Calculated properties

[r²SCAN] Y2MgTe4 in Fd-3m: mean atomic volume = 35.2 A^3/atom
[r²SCAN] CaCu5Sb in P21/m: magnetic moment = 0.00 Bohr magnetons per atom
[rev-vdW-DF2] BaCI in P21/c: mean atomic volume = 36.0 A^3/atom
[r2SCAN+rVV10] RbBiCl4 in P2/c: mean atomic volume = 32.1 A^3/atom
[PBE surface energies in the Wulff construction] RhIn (B2) (In richness: 0.55): fractional area of exposed {100} planes = 0.000 %, fractional area of the dominant facet family = 44.8 %
[r²SCAN] ScRhP in P-62m, (11-21) surface: E_surf = 1.41 J m⁻²
[r²SCAN] AgCdSb2O7 in Imma, neutral V(O), O-rich: E_f = 1.59 eV
[HSE06] CsSn2BrCl4 in I4/mcm: computed energy band gap = 3.41 eV
[HSE06] Ga2Al2SeS5 in Cm: computed direct gap E_g^dir = 2.45 eV
[r²SCAN] BaIr2As2 in I4/mmm, (001) slab: E_surf = 0.59 J m⁻²
[r²SCAN] EuCo2P2 in I4/mmm: E_f = -0.91 eV per atom
[VASP (PBE)] Ge in Si(001) at −4% strain under H at Δμ = −0.145 eV: surface energy per unit area = 0.367 J m⁻², clearing threshold in Δμ = -0.900 eV, distance to the nearest boundary in the phase diagram = 0.087 eV, segregation energy ΔE_seg = -0.0335 eV
[PBEsol] 10 µm of 2H-C, doped to 2e15 cm⁻³: energy of formation from the binary constituents = 22.8 meV per atom
[VASP (PBEsol with hybrid band edges)] GeO2 doped to 10^15 cm⁻³ with gallium, grown at 1230 °C in 10^0 bar of hydrogen with the anion chemical potential a fraction 1 of the way from the anion-poor to the anion-rich limit, and subsequently annealed at 1230 °C (remark: hydrogen from H2 or its compound with the anion, whichever gives it the lower chemical potential): thermal ionisation energy of the acceptor = 0.178 eV
[HSE with spin-orbit coupling, exact exchange interpolated by composition] GaInAsSb at −2% strain: height of the lowest X or L conduction-band minimum = 0.169 eV
[HSE06] MgWN2 in P63/mmc: computed energy band gap = 1.59 eV
[r²SCAN] Nb3Mo2Si3 in P63/mcm: E_f = -0.54 eV per atom
[r²SCAN] HfCu4Al8 in I4/mmm: calculated density = 5.76 g/cm3, decomposition energy (negative if stable) = 48 meV per atom, cohesive energy E_c = 4.15 eV per atom, density of states at the Fermi level = 0.27 per eV per atom
[r²SCAN] Er2NiSn6 in Amm2: E_f = -0.43 eV per atom
[r²SCAN] KNaMoO4 in Cmcm: electron self-trapping energy = 1.19 eV, separation between the self-trapped electron level and the bottom of the conduction band = 2.64 eV, Mo-centered electron polaron level depth = 2.64 eV
[PBE] ThGeS in I4/mmm: calculated density = 8.28 g/cm3, decomposition energy (negative if stable) = -95 meV per atom, cohesive energy E_c = 5.77 eV per atom, density of states at the Fermi level = 0.26 per eV per atom [measured: ThGeS (tetragonal, P4/nmm): density = 8.32 g/cm³ (powder, directly measured density)]
[HSE06] lanthanum copper oxysulfide in P4/nmm: computed energy band gap = 2.99 eV [measured: band gap = 3.14 eV (tetragonal layered LaCuOS-type, powder, optical absorption edge)]
[r²SCAN] TiAuAl in P63/mmc: site magnetic moment (max.) = 0.81 Bohr magnetons, magnetization = 0.00 T, absolute value of the spin polarization at E_F = 0.0 %, ferromagnetic stabilization energy relative to the lowest competing magnetic order = -13 meV per magnetic atom
[r²SCAN] ErYRu2 in Fm-3m: calculated density = 9.95 g/cm3, decomposition energy (negative if stable) = 23 meV per atom, density of states at the Fermi level = 0.63 per eV per atom
[RPBE] YbNiGe in Pnma, (210) slab: E_ads(N) from RPBE = -0.39 eV
[r²SCAN] ThUGa3Al3 in P-6m2: mean atomic volume = 20.3 A^3/atom
[r²SCAN] KIr2B2H in P4/mmm: E_f = -0.36 eV per atom
[HSE06] CaPb(BO3)2 in R-3: computed energy band gap = 3.71 eV
[r²SCAN] Ag2BaO4 in I41/amd: mean atomic volume = 17.2 A^3/atom
[r2SCAN+rVV10] rocksalt ruthenium monohydride, (100) slab: work function Φ = 5.22 eV
[r2SCAN+rVV10] YCuS2 in Pnma: E_f = -1.61 eV per atom
[HSE06+D3] stannite Cu2CdSnTe4: E_f = -0.25 eV per atom